DFT (PBE) predicts that A-type La2O3 (+2% uniaxial strain along [0001], other dimensions held) has a static dielectric constant κ of 34.2. In the lab, unstrained La2O3 (hexagonal, P-3m1) shows a static permittivity of 30.

PBE+D3(BJ) gives InGaS2 in P-6m2, no. 187 an electron band mass of 0.16 m_e.

r2SCAN meta-GGA gives BaSrZrGeO6 in F-43m, no. 216 a volume of 12.9 A^3/atom.

DFT (PBE) predicts that gamma-CuI in F-43m has a volume of 28.5 A^3/atom. In experiments on it, the volume is 29.08 Å³/atom (diffraction).

r2SCAN meta-GGA predicts that GeSi2C2Sn in Cm (+1.5% uniaxial strain along [010], other dimensions held) has a mean density of states in a window of roughly ±0.2 eV centred on EF of 0.030 states/eV per atom, a strain energy of 2.396 meV/atom and a uniaxial stress (+ tensile, − compressive) of 3.510 GPa.

DFT (PBEsol) predicts that TiTa2NbC4 in R3m, no. 160 (-1% biaxial strain in the (0001) plane) has a lattice constant a of 3.091 Å, a c of 30.72 Å, a volumetric mass density of 10.79 g/cm3, a mean NN distance of 2.188 Å, a minimum first-shell distance around Nb of 2.203 Å and a longest Nb bond length in the first coordination shell of 2.216 Å.

mBJ gives LuYTa2O8 in P2, no. 3 a reciprocal of the direction-averaged inverse hole effective mass of 3.485 m_e.

PET-OMat-S+D3(BJ) (machine-learned potential) predicts that W2Mo2S5Te3 in Cm, no. 8 (+1.5% biaxial strain in the (010) plane) has a volume of 21.4 A^3/atom.

rev-vdW-DF2 gives Sn2OF2 in C2/m, no. 12 a volume of 18.7 A^3/atom. When Sn2OF2 (C2/m) is measured, the volume is 18.87 Å³/atom (diffraction).

GFN1-xTB (tight binding) predicts that TiSi4C5 in P3m1 (remark: without LO-TO splitting) has a highest optical phonon frequency at Γ of 798 1/cm.

DFT (PBEsol) predicts that MgCdHgSe3 in P3m1, no. 156 has a theoretical band gap Eg of 0.21 eV.

r2SCAN meta-GGA gives TaGe in Cmmm, no. 65 a volumetric mass density of 10.89 g/cm3, a mean NN distance of 2.594 Å, a lattice constant a of 2.965 Å, a unit-cell edge length b of 5.028 Å, a c of 5.189 Å and a mean distance between the tantalum site and the 4 closest atoms of 2.756 Å.

DFT (PBE) predicts that SnSi4Ge5 in I-4m2 (-3.6% biaxial strain in the (001) plane) has a strain energy of 26.08 meV/atom and an average in-plane stress (tensile positive) of -5.234 GPa.

rVV10 gives CrBr2 in C2/m, no. 12 (at 3 GPa) (remark: not the ground state) a longest Br bond length in the first coordination shell of 2.539 Å and a relative volume change of -10.07 %.

HSE06@PBE predicts that a free-standing 2D crystal of AlGa5Se6 (-0.75% biaxial strain in its plane) has a theoretical Eg^dir of 2.988 eV.

WC gives HfMoN2 in P-3m1, no. 164 (P-3m1 order with 8% unlike pairs) a mean density of states in a window of roughly ±0.4 eV centred on EF of 0.415 states/eV per atom.

DFT (PBE) gives In2GaAlN4 in P3m1 a volume of 13.6 A^3/atom.

DFT (PBEsol) gives Sr3ZrTi2O9 in P4/mmm, no. 123 a volume of 12.6 A^3/atom.

PBE+D3(BJ) predicts that InGa7PAs7 in Cm, no. 8 (remark: doubtful: the gap is so narrow that the bands may be crossed or inverted) has a theoretical band gap Eg of 0.08 eV.

DFT (PBEsol) gives CaRuO3 in Pnma (-1.6% uniaxial strain along [100]) a volume of 11.1 A^3/atom. In experiments on unstrained CaRuO3 (Pnma), the volume is 11.29 Å³/atom (diffraction).

DFT-LDA predicts that Hf2ZrCr2N5 in R3m, no. 160 (remark: doubtful: it includes the strain energy of another functional's geometry) has a ΔHf of -1.52 eV/atom.

r2SCAN meta-GGA gives Ni2Ge in P6_3/mmc, no. 194 (at 15 GPa) a volume of 10.8 A^3/atom.

SevenNet-0 (machine-learned potential) gives Nd2S2Te in P-3m1, no. 164 a volume of 29.1 A^3/atom. As measured, Nd2S2Te (P-3m1) has a volume of 28.33 Å³/atom (diffraction).

GFN1-xTB (tight binding) gives TiO2 in Fd-3m, no. 227 a total energy with respect to the P6222 structure of 9.80 meV/atom.

HSE03 predicts that NaMnO2 in P-1, no. 2 (+1% uniaxial strain along [001], other dimensions held) has a maximum local spin moment of 3.303 Bohr magnetons. When unstrained NaMnO2 (P-1) is measured, the ordered moment is 2.92 μB (for Mn, neutron powder diffraction).

RPBE gives Hf2ZrCN2 in C2/m, no. 12 (C2/m order) (remark: doubtful: it includes the strain energy of another functional's geometry) a ΔHf of -1.51 eV/atom.

r2SCAN meta-GGA gives Pb2SSe in R-3m (started as Cm) a total energy with respect to the R-3m structure of 0.00 meV/atom.

DFT (PBEsol) predicts that CdZnO2 in P-4m2, no. 115 (-1.5% uniaxial strain along [100]) has a volume of 13.8 A^3/atom.

PET-OMat-S (machine-learned potential) predicts that Ti3Ni3Ga2B in Amm2, no. 38 has a volume of 13.1 A^3/atom.

r²SCAN0 gives Ga2AlAs3 in P-4m2, no. 115 (+4.5% biaxial strain in the (110) plane) a theoretical Eg^dir of 1.940 eV.

r2SCAN meta-GGA gives Pt4SiGe3 in Pm a mean density of states in a window of roughly ±0.2 eV centred on EF of 0.232 states/eV per atom.

DFT (PBE) predicts that Ga2CO in P3m1, no. 156 (at 2.5 GPa) has a mean density of states in a window of roughly ±0.2 eV centred on EF of 0.128 states/eV per atom.